Computed values

Boltzmann equation in r2SCAN+U gives CaCu$_2$O$_4$ (space group I4$_1$/a, No. 88) a κ$_C$/(κ$_P$ + κ$_C$) at T = 300 K (r2SCAN+U phonon BTE) of 1.98 %, a ratio of maximum to minimum directional lattice thermal conductivity at 300 K from the Boltzmann transport equation with r2SCAN+U of 1.33, a lattice thermal conductivity along the least conductive direction at 300 K (BTE, r2SCAN+U) of 15.11 W/mK, a mode-averaged phonon linewidth normalized by frequency at 300 K in r2SCAN with a Hubbard U correction of 1.0 % and a κ$_l$,avg at T = 300 K from r²SCAN+U of 16.75 W/mK.
r²SCAN predicts that β-FeB (space group Pnma) has a total magnetic moment per atom of 0.00 μ_B/atom. As measured, it has a saturation moment per atom of 0.55 μB (beta-FeB type, 4 K, magnetometry).
r2SCAN+rVV10 predicts that Ba$_6$NiAg$_2$ (space group P2$_1$/c, No. 14) has an average volume per atom of 42.7 A^3/atom.
a model fitted to full electron-phonon transport (PBEsol, on bands fitted to HSE06's) predicts that CuPt-ordered Ga2AsP (space group R3m) (remark: not converged) has a peak directionally averaged thermoelectric power factor for electrons, predicted by a model fit to full matrix elements of 16 μW/(cm K²).
r2SCAN+D4, from the Fermi surface gives LaZrPt (space group P4/nmm, No. 129) a ⟨ħω_p⟩ of 4.19 eV.
r²SCAN predicts that Li2TiSiO5 (space group Pnma) has an average volume per atom of 10.1 A^3/atom.
r2SCAN, with independent particles predicts that MgNi$_2$O$_3$(O$_2$) (space group Cmcm, No. 63) has a k (film, λ = 193 nm) of 0.44, an index of refraction of the film at 193 nm of 1.42 and a thickness for OD 3 at 193 nm of 242 nm.
PBE0 gives Sr$_4$Hf$_3$TiO$_{12}$ (space group P$\bar{1}$, No. 2) (remark: without LO-TO splitting) a maximum zone-center phonon frequency (no LO-TO splitting) of 840 1/cm.